When InBAs₂ in R3m, no. 160 is calculated with AM05, the volume is 20.5 Å³/atom.
We ran r²SCAN on vacancy-ordered double perovskite potassium hexabromoplatinate (+3.6% shear, axes [110] and [001]) and found that its hole mass (harmonic mean over directions) is 1.111 m_e, its energy relative to the unstrained cell is 1.243 meV/atom and its shear stress is 0.358 GPa.
When tetragonal barium peroxide is calculated with r²SCAN+rVV10, the volume is 16.3 Å³/atom. In the lab, it shows a volume of 16.52 Å³/atom (diffraction).
When bronze-phase titania (-1.5% isotropic strain within the (001) plane) is calculated with GGA-PBEsol, the energy relative to the unstrained cell is 6.569 meV/atom and the mean in-plane stress, positive in tension is -5.651 GPa.
We ran GGA-PBEsol on W₂VGeSi₅ in Cm, no. 8 and found that its density of states within about 0.2 eV of the Fermi level is 0.327 states/eV per atom.
When MoIr in P-3m1 is calculated with LDA (VWN), the density of states within about 0.2 eV of the Fermi level is 0.801 states/eV per atom and the mean Fermi velocity is 4.853 10⁵ m/s.
We ran GGA-PBEsol on Ti2CN in P4/mmm (+3% biaxial strain in the (001) plane) and found that its density of states at the Fermi level is 0.335 states/eV per atom, its mean Fermi velocity is 5.791 10⁵ m/s, its energy relative to the unstrained cell is 32.70 meV/atom and its mean in-plane stress, positive in tension is 16.92 GPa.
We ran PET-OMat-S (machine-learned potential) on Co3PdB2 in Fmm2 (+3% uniaxial strain along [001]) and found that its volume is 9.6 Å³/atom.